Simulation summary

We ran PET-OMat-S (machine-learned potential) on Pt2YCa [P4/mmm] (-0.75% uniaxial strain along [001]) (remark: without LO-TO splitting) and found that its highest Γ-point phonon frequency is 226 1/cm.
When Sn2CSi [R3m] is calculated with PET-OMAD-S (machine-learned potential) (remark: without LO-TO splitting), the highest Γ-point phonon frequency is 755 1/cm.
We ran PET-MAD-S 1.6 (machine-learned potential) on WCaO4 [I41/a] (+3.38% shear strain between [110] and [001]) (remark: without LO-TO splitting) and found that its highest Γ-point phonon frequency is 934 1/cm. As measured, unstrained WCaO4 (I41/a) has a highest zone-centre phonon of 911 cm⁻¹ (room-temperature Raman scattering).
When AlZrC2 [P4/mmm] is calculated with BEEF-vdW (remark: without LO-TO splitting), the highest Γ-point phonon frequency is 638 1/cm.
We ran PET-OMAD-S+D3(BJ) (machine-learned potential) on wurtzite MgTe [P63mc] (remark: without LO-TO splitting) and found that its highest Γ-point phonon frequency is 271 1/cm.
We ran PET-OMAD-S (machine-learned potential) on ordered Mg0.5Cd0.5PtIn [P-4m2] (remark: without LO-TO splitting) and found that its highest Γ-point phonon frequency is 235 1/cm.
When CuBS2 [I-42d] (+0.75% biaxial strain in the (100) plane) is calculated with PBEsol (remark: without LO-TO splitting), the highest Γ-point phonon frequency is 652 1/cm.
When AuCuPd2V6 [Amm2] (-2% uniaxial strain along [001]) is calculated with r2SCAN (remark: without LO-TO splitting), the highest Γ-point phonon frequency is 319 1/cm.